Computed values

## Co2Ni4B (P4/nbm, no. 125)
r²SCAN results
cell volume per atom: 9.8 Å³/atom

## GeSeS (Pmmn, no. 59)
r²SCAN+rVV10 results
net spin moment: 0.00 Bohr magnetons per atom

## CaZrN2 (R-3m, no. 166)
r²SCAN+rVV10 results
cell volume per atom: 13.2 Å³/atom

## Ca5Bi6NiO12Cl6 (Pm)
r²SCAN results
cell volume per atom: 18.7 Å³/atom

## lithium iron(III) oxide (LiFeO2) (Fdd2, no. 43)
HSE results
largest atom-resolved magnetic moment: 3.71 μB
magnetization: 0.00 T
magnetic energy difference ΔE = E_other − E_FM (lowest-energy other order): -288.5 meV per magnetic atom
measured: LiFeO2 (tetragonal, I41/amd): ordered moment = 4.5 μB (for Fe, 77 K)

## Cu2Ge2Te3 (P-1)
r²SCAN+rVV10 results
net spin moment: 0.00 Bohr magnetons per atom

## Ni3Mo5Cl24 (P-31m, no. 162)
r²SCAN+U+rVV10 results
formation enthalpy: -1.06 eV per atom

## NiGe6 (P-3m1, no. 164)
r²SCAN results
formation enthalpy: -0.03 eV per atom

## CsAg2F6 (P4/m, no. 83)
r²SCAN results
formation enthalpy: -1.68 eV per atom

## CuCrVSe4 (Imma, no. 74)
r²SCAN+rVV10 results
net spin moment: 0.60 Bohr magnetons per atom

## BiRuO4 (P1, no. 1)
HSE results
calculated band-gap energy: 1.76 eV

## Ti3Mn2C (R32, no. 155)
r²SCAN results
bulk elastic modulus: 127 GPa

## AgZnAlO3 (Cm)
r²SCAN results
net spin moment: 0.00 Bohr magnetons per atom

## ZrOsSi (P-62m, no. 189)
r²SCAN results
bulk elastic modulus: 225 GPa

## In3AlBi4 (I-42m)
r²SCAN+rVV10 results
net spin moment: 0.00 Bohr magnetons per atom

## LiVMoO6 (Cm)
r²SCAN+rVV10 results
volumetric mass density: 4.05 g/cm^3
energy above the lowest-energy combination of other phases: 9 meV/atom
crystal binding energy relative to isolated atoms: 5.64 eV per atom

## Y2HfH7 (P-3m1, no. 164)
r²SCAN results
cell volume per atom: 9.4 Å³/atom

## B2 ScCu (Pm-3m, no. 221)
r²SCAN results
cell volume per atom: 16.9 Å³/atom
measured: volume = 17.26 Å³/atom (diffraction)

## BaIr2O6 (P4/m)
r²SCAN results
volumetric mass density: 8.81 g/cm^3
energy above the lowest-energy combination of other phases: 125 meV/atom
crystal binding energy relative to isolated atoms: 5.01 eV per atom
density of states at the Fermi level: 0.40 per eV per atom

## Cs12GaGe4NbS18 (Cm, no. 8)
r²SCAN+rVV10 results
shear modulus G: 7 GPa
modulus of elasticity: 19 GPa

## MnPd4H(113) slab (Amm2, no. 38)
r²SCAN results
surface energy σ: 1.44 J/m^2

## Mg3Sb2As4 (I4122, no. 98)
r²SCAN+rVV10 results
net spin moment: 0.00 Bohr magnetons per atom

## MnAuNbS4 (P3m1)
r²SCAN+rVV10 results
formation enthalpy: -0.87 eV per atom

## Cr2RuSb6 (Pmn21)
r²SCAN+rVV10 results
cell volume per atom: 22.4 Å³/atom